formula; space group; case; method; average volume per atom [Å³ per atom]; expt.
orthorhombic Mg7PbSe6Te2; Amm2, #38; -; DFT (LDA); 28.8; -
PbGe3; P63mc; -; PET-OMat-S (machine-learned potential); 28.7; -
tetragonal LuCu4Al8; I4/mmm, #139; -0.5% equibiaxial strain in (001); PET-MAD-S 1.6 (machine-learned potential); 14.6; -
orthorhombic TiNb5N6; Cmmm, #65; -; WC; 10.5; -
GeSiCSn; P3m1; -; DFT-PBE; 19.1; -
hexagonal AgAl; P-6m2, #187; -1.6% equibiaxial strain in (0001); DFT (LDA); 15.5; unstrained AgAl (R-3m): volume = 17.18 Å³/atom (diffraction)
orthorhombic ordered GaP0.8As0.2; Imm2, #44; -; SevenNet-l3i5 (machine-learned potential); 21.3; -
inverse spinel Zn2SnO4; Imma, #74; -; rigid-ion Morse (force field); 11.3; -
inverse perovskite Ti3AlN; -; at a pressure of 1.5 GPa; DFT-PBEsol; 13.5; -
trigonal ordered WS0.5Se1.5; P-3m1, #164; -; optB88-vdW; 20.7; -
4H-SiC; -; -1.5% equibiaxial strain in (0001); DFT-PBEsol; 10.1; unstrained SiC (R3m): volume = 10.36 Å³/atom (diffraction)
cubic PbGe; F-43m, #216; at a pressure of 4.5 GPa; DFT-PBE; 30.1; -